First-principles data

| crystal | symmetry | case | theory | remark | result | measured |
|---|---|---|---|---|---|---|
| Ca₂Cu₃Ga | Cm | - | PBEsol | - | volume 18.4 Å³/atom | - |
| Ba₂Sb₂O₅ | P2₁/c | - | PBEsol | without LO-TO splitting | top optical phonon 628 cm-1 | - |
| MgHgSe₂ | R3̄m | - | r2SCAN+D3(BJ) | - | static permittivity 8.9 | - |
| In₂TaNbO₈ | P2 | (010) biaxial strain, ε = -1.5% | PBEsol | - | volume 11.9 Å³/atom | - |
| WMoPt₄ | P4/mmm | - | LDA | - | density of states within about 0.2 eV of the Fermi level 0.685 states/eV per atom | - |
| CaMgPd₂Ge₂ | P3̄m1 | - | WC | doubtful: it includes the strain energy of another functional's geometry | energy of formation -0.69 eV/atom | - |
| TaAl | P21/m | - | rev-vdW-DF2 | - | energy of formation -0.22 eV/atom | TaAl (phase not stated): formation enthalpy = -19.2 kcal/mol (298 K) |
| CdPbPAs | I2₁2₁2₁ | - | r2SCAN | - | volume 28.5 Å³/atom | - |
| La2Co2PbSi | P4mm | on the lattice of La2Co2GeSi | PBEsol | - | net moment 0.09 μB/atom | - |
| Ni3AgN | Pm-3m | - | r2SCAN | - | lattice constant a 3.792 Å; density 9.075 g/cm³; mean distance to the nearest neighbour 2.053 Å; shortest distance from Ag to its first shell of neighbours 2.681 Å; longest distance from Ag to its first shell of neighbours 2.681 Å | - |
| Pb7Sn3 | C2/m | +2% biaxial strain in the (001) plane, other dimensions held | PET-OMAD-S (machine-learned potential) | - | energy relative to the unstrained cell 6.390 meV/atom; mean in-plane stress, positive in tension 1.676 GPa | - |
| KInO₂ | P6₃/mmc | +2% equibiaxial strain in (112̄0), other strain components zero | r2SCAN+D4 | - | energy relative to the unstrained cell 8.021 meV/atom; mean in-plane stress, positive in tension 4.261 GPa | - |
| Pb₃SnS₃Se | R3m | - | HSE06 | doubtful: the cell may not be fully relaxed | calculated smallest direct gap 0.538 eV | - |
| PbHgS2 | Pmc21 | - | r2SCAN+rVV10 | - | energy of formation -0.38 eV/atom | - |
| InAlP₂ | P4̄m2 | (001) biaxial strain, ε = +3% | AM05 | - | calculated smallest direct gap 1.575 eV | In0.5Al0.5P (zincblende random alloy, F-43m): smallest direct gap = 2.6 eV (film, low-temperature optical absorption) |
| RbNa₂As | Fm3̄m | - | vdW-DF3-opt1 | - | lowest optical phonon at the zone centre (negative if imaginary) 84.17 cm⁻¹ | - |
| SrLaIr4 | F-43m | - | PBEsol | - | Poisson's ratio (Hill average) 0.357; longitudinal speed of sound in a polycrystal 4.169 km/s; transverse speed of sound in a polycrystal 1.967 km/s; elastic Debye temperature 248.8 K | - |
| MgHg₂ZnTe₂S₂ | Fmm2 | - | BEEF-vdW | - | shear modulus (Hill average) 13.00 GPa; Young's modulus (Hill average) 35.19 GPa; highest zone-centre vibration of the computed cell 290.3 cm⁻¹; Poisson's ratio (Hill average) 0.354; longitudinal speed of sound in a polycrystal 3.179 km/s; transverse speed of sound in a polycrystal 1.513 km/s | - |
| InGa₃N₃As | P3m1 | - | r2SCAN | - | volume 14.9 Å³/atom | - |
| Hf₃Sc₅In | Imm2 | - | r2SCAN | - | volume 23.1 Å³/atom | - |
| HfTa2AlC4 | Pmmm | - | PBEsol | - | energy of formation -0.51 eV/atom | - |
| Sn4GeS4Se6 | P3m1 | - | r2SCAN+D3(BJ) | doubtful: the gap is so narrow that the bands may be inverted | mean electron mass 0.53 m_e | - |
| hawleyite (CdS) | - | +1% equibiaxial strain in (110), other strain components zero | HSE06 | - | calculated smallest direct gap 1.823 eV | unstrained CdS (sphalerite, F-43m): band gap = 2.42 eV (298 K) |
| Ti₂MoAlN₂ | Imm2 | P = 16 GPa | PET-MAD-S 1.6 (machine-learned potential) | without LO-TO splitting | top optical phonon 741 cm-1 | - |
| Sc₂IrCu | Fm3̄m | +2.4% equibiaxial strain in (110), other strain components zero | PBEsol | - | density of states within about 0.2 eV of the Fermi level 0.619 states/eV per atom; mean Fermi velocity 4.730 10⁵ m/s; energy relative to the unstrained cell 17.05 meV/atom; mean in-plane stress, positive in tension 6.580 GPa | - |
| Sr₂ThLi₂Se₅ | C2/m | cell parameters taken from Sr₂ThLi₂S₅ | PBEsol | doubtful | static permittivity 16.0 | - |
| LaYCo | Immm | P = 6 GPa | HSE06 | doubtful: the average over energy may be far from the value at the Fermi level itself, and can even change the other way | density of states within about 0.2 eV of the Fermi level 0.627 states/eV per atom | - |
| NaLi3H4Se4 | C2 | - | r2SCAN+D3(BJ) | - | hole mass (harmonic mean over directions) 0.984 m_e | - |
| LiO | Pnma | - | WC | - | calculated band gap 1.80 eV | LiO (P63/mmc): optical gap = 3.0 eV (powder, 295 K, UV/Vis diffuse reflectance) |
| Hg3SSe2 | P3m1 | - | r2SCAN | - | density 7.691 g/cm³; mean distance to the nearest neighbour 2.624 Å; lattice constant a 4.316 Å; lattice constant c 10.60 Å; mean distance from the Hg site to its 4 nearest neighbours 2.646 Å | - |
| Al₄CO₄ | Cmc2₁ | - | rMS-RPBEl | - | calculated band gap 4.27 eV | - |
| Au₃PSe₄ | Pmn2₁ | - | evGW0@r2SCAN | - | calculated band gap 0.87 eV | - |